Within r2SCAN+U, Fe$_2$O$_3$ (Pnma) is found to have a maximum local moment m$_{max}$ of 3.62 Bohr magnetons, a saturation magnetisation μ_0M_s of 0.00 T and a ferromagnetic stabilization energy relative to the lowest competing magnetic order of -350 meV per magnetic atom. As measured, Fe2O3 (R-3c) has an ordered moment of 4.6 μB (for Fe). As measured, Fe2O3 (maghemite (γ)) has a saturation magnetisation of 0.54 T (298 K).

LiLuTe$_2$ (R$\bar{3}$m) was studied in r2SCAN+rVV10, where its net magnetic moment μ equals 0.00 Bohr magnetons per atom.

CdRh2O4 (Fd-3m) was studied in r2SCAN, where its volume per atom equals 12.2 Å3/atom.

LaRh$_2$Ir$_3$ (P6/mmm) was studied in r2SCAN, where its volume per atom equals 17.5 Å3/atom.